First-principles data

PdEuGe₃ [I4mm, No. 107] was studied in PBEsol (remark: doubtful), where its mean density of states in a window of roughly ±0.2 eV centred on EF equals 0.677 states/eV per atom and its DOS spin polarization near EF equals 47.55 %.

Within SOGGA, TiV2TaC4 [Pmm2] is found to have a mean density of states in a window of roughly ±0.2 eV centred on EF of 0.422 states/eV per atom.

Within r²SCAN, Ta2MoIr [P4/mmm] (on the lattice of Ta2MoCo) is found to have a mean density of states in a window of roughly ±0.2 eV centred on EF of 0.560 states/eV per atom and a mean Fermi speed of 5.209 10⁵ m/s.

Ge₂SSeTe₂ [P3m1, No. 156] was studied in r2SCAN+rVV10, where its mean density of states in a window of roughly ±0.2 eV centred on EF equals 0.568 states/eV per atom.

Within r²SCAN, AuIn₂Ni₃ [P6/mmm, No. 191] is found to have a mean density of states in a window of roughly ±0.2 eV centred on EF of 0.777 states/eV per atom, an orientationally averaged unscreened plasma frequency of 5.117 eV, an ab-plane unscreened plasma frequency of 4.324 eV, a ħω_p,c of 6.414 eV, an orientationally averaged ρλ figure of merit of 10.06 10⁻¹⁶ Ω m² and a bulk resistivity × MFP, basal plane of 12.32 10⁻¹⁶ Ω m².

Within MS0, L12 Rh₃Nb (under biaxial strain of -3% in the (111) plane, other dimensions fixed) is found to have a mean density of states in a window of roughly ±0.2 eV centred on EF of 0.396 states/eV per atom, a mean Fermi speed of 6.339 10⁵ m/s, an elastic strain energy of 64.86 meV per atom and an average of the two in-plane principal stresses (tension taken as positive) of -25.72 GPa.

V₄N₂AsSb [P6̄m2, No. 187] was studied in LAK, where its mean density of states in a window of roughly ±0.2 eV centred on EF equals 0.836 states/eV per atom.

Within PBEsol, osbornite (titanium mononitride) (under biaxial strain of +2.4% in the (111) plane, other dimensions fixed) is found to have a mean density of states in a window of roughly ±0.2 eV centred on EF of 0.431 states/eV per atom, a mean Fermi speed of 6.877 10⁵ m/s, an orientationally averaged unscreened plasma frequency of 7.592 eV, an ab-plane unscreened plasma frequency of 7.525 eV, a ħω_p,c of 7.723 eV and an orientationally averaged ρλ figure of merit of 6.133 10⁻¹⁶ Ω m². In experiments on unstrained TiN (Fm-3m), the plasma energy is 7 eV.

hexagonal molybdenum monophosphide ((0001)-plane biaxial strain: +0.5%) was studied in GW (G0W0 from PBE), where its mean density of states in a window of roughly ±0.2 eV centred on EF equals 0.419 states/eV per atom and its mean Fermi speed equals 6.110 10⁵ m/s.

Within TM, ScRh2NiB [P4/mmm] (+3% biaxial strain in the (110) plane, other dimensions held) is found to have a mean density of states in a window of roughly ±0.2 eV centred on EF of 0.075 states/eV per atom and an average of the two in-plane principal stresses (tension taken as positive) of 12.06 GPa.

Ti₂MgC [R3̄m, No. 166] was studied in r2SCAN+SOC, where its mean density of states in a window of roughly ±0.2 eV centred on EF equals 0.522 states/eV per atom and its mean Fermi speed equals 2.904 10⁵ m/s.

Within rev-vdW-DF2, SnIrTe₄ [C2/m, No. 12] (ε_[001] = +1.5%, uniaxial) is found to have a mean density of states in a window of roughly ±0.2 eV centred on EF of 0.468 states/eV per atom.

Within vdW-DF-cx, Sr2Cu3Ge [R-3m] is found to have a mean density of states in a window of roughly ±0.2 eV centred on EF of 0.462 states/eV per atom.

Within LDA, InPd₂Ca₂ [Immm, No. 71] is found to have a mean density of states in a window of roughly ±0.2 eV centred on EF of 0.563 states/eV per atom.

Al₃InN₂As₂ [P3m1, No. 156] (under biaxial strain of +1% in the (112̄0) plane, other dimensions fixed) was studied in r²SCAN, where its mean density of states in a window of roughly ±0.2 eV centred on EF equals 0.058 states/eV per atom, its elastic strain energy equals 2.606 meV per atom and its average of the two in-plane principal stresses (tension taken as positive) equals 2.319 GPa.

Within optB86b-vdW, Ru₇Ir [Fm3̄m, No. 225] (in the IrPt₇ lattice) is found to have a mean density of states in a window of roughly ±0.2 eV centred on EF of 1.208 states/eV per atom.

Within HSE06, Sc3AgIn2 [P4/mmm] is found to have a mean density of states in a window of roughly ±0.2 eV centred on EF of 0.420 states/eV per atom.

NiSrP [P6̄m2, No. 187] (in the SrPtP lattice) was studied in LAK, where its mean density of states in a window of roughly ±0.2 eV centred on EF equals 0.723 states/eV per atom, its mean Fermi speed equals 3.539 10⁵ m/s and its DOS spin polarization near EF equals -58.75 %.

Within SCAN, PtFeSi₂ [P4/mmm, No. 123] is found to have a mean density of states in a window of roughly ±0.2 eV centred on EF of 0.273 states/eV per atom, a mean Fermi speed of 7.648 10⁵ m/s, a DOS spin polarization near EF of 15.16 % and a maximum site-projected spin moment of 1.663 μ_B.

MoV₆ [R3̄, No. 148] ((0001)-plane biaxial strain: -1.5%) was studied in r2SCAN+rVV10, where its mean density of states in a window of roughly ±0.2 eV centred on EF equals 1.383 states/eV per atom, its elastic strain energy equals 3.534 meV per atom and its average of the two in-plane principal stresses (tension taken as positive) equals -2.308 GPa.

HfTa3Rh4 [Cm] was studied in HSE06, where its mean density of states in a window of roughly ±0.2 eV centred on EF equals 0.514 states/eV per atom.

Within vdW-DF-cx, VCuAu2 [I-4m2] (remark: not the ground state) is found to have a mean density of states in a window of roughly ±0.2 eV centred on EF of 1.198 states/eV per atom, a mean Fermi speed of 1.766 10⁵ m/s, a DOS spin polarization near EF of 64.61 % and a maximum site-projected spin moment of 2.061 μ_B.

Hf₂Ge [I4/mcm, No. 140] (ε_[100] = +3%, uniaxial) was studied in MS0 (remark: doubtful), where its mean density of states in a window of roughly ±0.2 eV centred on EF equals 0.354 states/eV per atom.

CaLaSe2 [P4/mmm] was studied in SG4, where its mean density of states in a window of roughly ±0.2 eV centred on EF equals 0.322 states/eV per atom and its mean Fermi speed equals 7.299 10⁵ m/s.

Within OFR2, RuTiGe [P6̄m2, No. 187] is found to have a mean density of states in a window of roughly ±0.2 eV centred on EF of 0.859 states/eV per atom and a mean Fermi speed of 3.538 10⁵ m/s.

Hf₄N₃O [Cmmm, No. 65] was studied in r²SCAN, where its mean density of states in a window of roughly ±0.2 eV centred on EF equals 0.326 states/eV per atom.

ZnAgRhY [F4̄3m, No. 216] was studied in optB88-vdW, where its mean density of states in a window of roughly ±0.2 eV centred on EF equals 0.578 states/eV per atom and its mean Fermi speed equals 5.500 10⁵ m/s.

Within TM, L12 Fe3Pt [Pm-3m] (-2.4% biaxial strain in the (110) plane) is found to have a mean density of states in a window of roughly ±0.2 eV centred on EF of 0.891 states/eV per atom, a mean Fermi speed of 3.415 10⁵ m/s, a DOS spin polarization near EF of -58.08 %, a maximum site-projected spin moment of 2.752 μ_B, an elastic strain energy of 6.672 meV per atom and an average of the two in-plane principal stresses (tension taken as positive) of -5.213 GPa. In experiments on unstrained Fe3Pt (Pm-3m), the ordered moment is 2.7 μB (for Fe).

YIr2B2C [I4/mmm] was studied in HSE12, where its mean density of states in a window of roughly ±0.2 eV centred on EF equals 0.249 states/eV per atom.

GaMnGe [P4/nmm, No. 129] (ε_[100] = -1.6%, uniaxial) was studied in LDA+SOC, where its mean density of states in a window of roughly ±0.2 eV centred on EF equals 0.726 states/eV per atom, its maximum site-projected spin moment equals 2.032 μ_B and its maximum absolute m_orb over all atomic sites equals 0.029 μ_B. Experimentally, unstrained GaMnGe (Cu2Sb type, P4/nmm) has an ordered moment of 1.66 μB (for Mn, M(I) site).

CuTi₅ [Cmmm, No. 65] (in the V₅Cu lattice) was studied in WC, where its mean density of states in a window of roughly ±0.2 eV centred on EF equals 1.490 states/eV per atom.

SnMoTi₂ [Cmcm, No. 63] was studied in r²SCAN, where its mean density of states in a window of roughly ±0.2 eV centred on EF equals 0.392 states/eV per atom.